Calculated properties

LaPdAg2 in R3m, on the lattice of LaPdCu2
functional: r2SCAN meta-GGA
lowest optical phonon frequency at Γ (imaginary shown as negative): 95.79 cm^-1

RbAcSe2 in P63/mmc
functional: r2SCAN+D4
static ε_r: 10.5

Li2MgZnAs2 in P-4m2
functional: r2SCAN meta-GGA
ΔH_mix relative to LiMgAs (F-43m) and LiZnAs (F-43m): 16.06 meV per atom

PtMo2W in P42/mmc, constrained to the TiMo2Pt lattice
functional: SCAN+rVV10
DOS near E_F (about ±0.2 eV): 0.937 states/eV per atom

body-centered cubic W
functional: optB86b-vdW
DOS near E_F (about ±0.2 eV): 0.460 states/eV per atom
average v_F: 8.199 10⁵ m/s
polarization-averaged intraband plasma energy: 7.723 eV
direction-averaged ρλ: 8.115 10⁻¹⁶ Ω m²
experiment: plasma energy = 7 eV (infrared surface-wave interferometry); W (Im-3m): product of resistivity and mean free path = 10.1 10⁻¹⁶ Ω m² (film, by Fuchs' model, Fuchs-Sondheimer fit of resistivity against thickness)

ordered IrPTe0.75S0.25 in R3
functional: BLYP
cell volume per atom: 19.3 Å³/atom

AgInCu in P21/m
functional: DFT (PBEsol)
remark: without LO-TO splitting
top zone-centre optical mode: 177 cm^-1

InHgCuTe3 in P1
functional: DFT (PBEsol)
cell volume per atom: 31.1 Å³/atom

CdCu2GeSe2S2 in P1
functional: SOGGA
computed band gap: 0.18 eV

ZrTiPSe2 in P2/m
functional: DFT-LDA
remark: doubtful: it includes the strain energy of another functional's geometry
E_form: -1.27 eV atom⁻¹

Ti4InGa in C2/m
functional: HSE06 hybrid DFT
lowest optical phonon frequency at Γ (imaginary shown as negative): 89.07 cm^-1

SnAuAg in I4mm
functional: DFT (PBEsol)
remark: without LO-TO splitting
top zone-centre optical mode: 150 cm^-1

Ti4PAsBiSb in P2/m
functional: DFT-LDA
DOS near E_F (about ±0.2 eV): 0.673 states/eV per atom

AuRb3KICl2 in Pm
functional: MACE-MPA-0 (machine-learned potential)
polycrystalline shear wave velocity: 1.357 km s⁻¹
Debye temperature from elastic constants: 131.1 K

AlIn2P3 in Cm
functional: r2SCAN meta-GGA
cell volume per atom: 20.8 Å³/atom

SnSrF6 in R-3m
functional: HSE06+BSE
E_b (lowest direct exciton): 1.877 eV
lowest dipole-allowed exciton energy: 6.099 eV
RI at 589 nm (incl. excitons): 1.556

Zr2SnS3Se3 in P3m1
functional: DFT-LDA
computed band gap: 0.24 eV

VBaO2H in P4/mmm
functional: BLYP
E_form: -2.14 eV atom⁻¹

CuNa4KO2Se in P4/mmm, -3% axial strain in the [001] direction
functional: DFT (PBEsol)
E(ε) − E(0): 5.427 meV per atom
longitudinal stress in uniaxial tension (+) or compression (−): -2.967 GPa

FeSi in P63/mmc
functional: DFT (PBEsol)
DOS near E_F (about ±0.2 eV): 1.082 states/eV per atom
average v_F: 2.675 10⁵ m/s
spin polarization P close to the Fermi level: -50.18 %
maximum site-projected spin moment: 1.381 μ_B
E − E(CsCl-type): 856.0 meV per atom

Au2ZnSiS4 in Pmn21, -3.6% biaxial strain in the (001) plane, other dimensions held
functional: r2SCAN meta-GGA
E(ε) − E(0): 14.08 meV per atom
direction-averaged in-plane stress σ_ip (positive for tension): -3.437 GPa

TiRb2Br2Cl4 in I4/mmm
functional: PET-OMAD-S (machine-learned potential)
arithmetic mean of the Voigt and Reuss shear moduli: 7.19 GPa
E_Hill: 18.28 GPa
maximum zone-centre vibrational frequency of the computational cell: 330.1 cm^-1
ΔH_mix relative to Rb2TiBr6 (Fm-3m) and Rb2TiCl6 (Fm-3m): 1.646 meV per atom
Poisson's ratio (Hill): 0.272
longitudinal wave velocity of the polycrystalline aggregate: 2.610 km s⁻¹

ordered Zr2.5Ti0.5Sn in I4/mmm
functional: HSE06 hybrid DFT
computed band gap: 0.00 eV

Cd3Be3SeTe5 in P3m1
functional: vdW-DF2
cell volume per atom: 30.4 Å³/atom